First-principles data

ferrocene (C<sub>10</sub>H<sub>10</sub>Fe) in P2<sub>1</sub>/c, at 2 GPa by GW (G₀W₀@HSE06) → calculated minimum direct band gap 5.260 eV
AlGaTe<sub>2</sub> in Cm by mBJ (remark: doubtful) → conduction-band effective mass 0.33 m_0
SSeV in P6<sub>3</sub>mc by r2SCAN+rVV10 (remark: not the ground state; doubtful) → bulk modulus K 45 GPa
KInP2S7 in C2, at 2 GPa by PET-OMat-S (machine-learned potential) → atomic volume 24.2 Å³ per atom; vs measured: KInP2S7 (C2) at ambient pressure: volume 24.74 Å³/atom (diffraction)
L12 PdCu3 in Pm-3m by MEAM (force field) → atomic volume 12.0 Å³ per atom; vs measured: volume 12.56 Å³/atom (diffraction)
H<sub>7</sub>Rb<sub>3</sub>Si in P4/mbm by vdW-DF (remark: doubtful: it includes the strain energy of another functional's geometry) → formation energy per atom -0.32 eV per atom
ZrHf2SiC4 in R3m by HSE06 (remark: doubtful: it includes the strain energy of another functional's geometry) → formation energy per atom -0.52 eV per atom
Ca2Si3O8 in C2/m, +1% biaxial strain in the (001) plane by r²SCAN → lowest photon energy hν with α ≥ 10 μm⁻¹ 6.751 eV, 589 nm reflectivity 7.704 %, refractive index at 589 nm 1.768, extinction coefficient at 589 nm 0.000, refractive index at 193 nm 2.055, extinction coefficient at 193 nm 0.104
mu-Co<sub>6</sub>Ta<sub>7</sub>, at 6 GPa by GGA-PBEsol → atomic volume 13.5 Å³ per atom
FeGeO<sub>3</sub> in Cmcm by vdW-DF-cx → DOS near E<sub>F</sub> (about ±0.2 eV) 0.566 states/eV per atom, spin polarisation in the vicinity of the Fermi level -98.81 %, maximum site-projected spin moment 3.570 μB
AgCuSe<sub>4</sub>Y<sub>2</sub> in C2/m, C2/m order with 0% unlike pairs by GGA-PBEsol → formation energy per atom -1.21 eV per atom
Ag<sub>2</sub>NbO<sub>4</sub>Tl in I-42m by MS-PBEl → hole conductivity effective mass (directional harmonic mean) 1.832 m_0
CuO<sub>6</sub>V<sub>2</sub> in P-1, -1.6% biaxial strain in the (001) plane by PET-OMat-S (machine-learned potential) → atomic volume 13.4 Å³ per atom
La<sub>2</sub>O<sub>2</sub>PdSb<sub>2</sub>Zn in P-4m2 by HSE06 → calculated bandgap energy 0.00 eV
CMoNb<sub>2</sub> in Cmcm by r²SCAN → formation energy per atom -0.07 eV per atom
Al<sub>5</sub>Co<sub>3</sub>IrPt in P4mm by MACE-MPA-0 (machine-learned potential) → modulus of rigidity (Hill average) 88.09 GPa, polycrystalline Young's modulus (Hill) 231.2 GPa, single-crystal elastic constant C11 317.6 GPa, single-crystal elastic constant C12 130.5 GPa, single-crystal elastic constant C13 175.3 GPa, single-crystal elastic constant C33 252.0 GPa
Pt<sub>8</sub>TaZr in Cmmm by optB88-vdW (remark: doubtful: the k-mesh, or the interpolation on it, may be too coarse) → DOS near E<sub>F</sub> (about ±0.2 eV) 1.216 states/eV per atom
Co3Pt in I4/mmm by MACE-MPA-0 (machine-learned potential) (remark: without LO-TO splitting) → ω<sub>max</sub>(Γ) 224 cm⁻¹
FeIS<sub>2</sub> in C2/m, +4.5% biaxial strain in the (001) plane by r²SCAN → DOS near E<sub>F</sub> (about ±0.4 eV) 0.431 states/eV per atom, spin polarisation in the vicinity of the Fermi level 16.60 %, maximum site-projected spin moment 1.265 μB
Cd<sub>3</sub>Zr in Pm-3m by MS0 → atomic volume 20.9 Å³ per atom; vs measured: Cd3Zr (P4/mmm): volume 20.99 Å³/atom (diffraction)
chalcopyrite AgGaS<sub>2</sub>, +0.8% biaxial strain in the (100) plane by SG4 → hole conductivity effective mass (directional harmonic mean) 0.410 m_0
LiRbS<sub>2</sub>Zn in I-4m2 by HSE06 → calculated bandgap energy 3.66 eV
AlH<sub>5</sub>Na<sub>2</sub> in P4/mmm by DD-r2SCANH → calculated minimum direct band gap 4.864 eV
Ag<sub>2</sub>Au<sub>3</sub>Zn in Cmmm by r²SCAN (remark: doubtful) → b lattice parameter 12.48 Å, c lattice constant 7.861 Å
Sb<sub>2</sub>Se<sub>3</sub>, 2D sheet by WC → calculated bandgap energy 0.74 eV
monoclinic benzene (C<sub>6</sub>H<sub>6</sub>) by r2SCAN+D4 → conduction-band effective mass 1.45 m_0
C<sub>13</sub>H<sub>12</sub>N<sub>2</sub>O<sub>2</sub> in P-1, at 1 GPa by PET-OMat-S+D3(BJ) (machine-learned potential) (remark: without LO-TO splitting) → ω<sub>max</sub>(Γ) 3142 cm⁻¹
L12 Fe<sub>3</sub>Pt by r2SCAN+rVV10 → magnetic moment 2.32 μB per atom; vs measured: saturation moment per atom 2.15 μB
chalcopyrite AgAlS<sub>2</sub>, +2% biaxial strain in the (100) plane, other dimensions held by GGA-PBEsol → E(ε) − E(0) 7.293 meV per atom, mean in-plane stress σ<sub>∥</sub> (positive = tensile) 2.880 GPa
C7H3ClN2O2 in P-1 by HSE06+D3(BJ) (remark: doubtful) → hole conductivity effective mass (directional harmonic mean) 3.249 m_0
HgPbSSe in P3m1 by GGA-PBEsol → conduction-band effective mass 0.22 m_0
Cd<sub>2</sub>Se<sub>3</sub>TeZn<sub>2</sub> in C2, -1% biaxial strain in the (001) plane by evGW0@r2SCAN → calculated minimum direct band gap 1.864 eV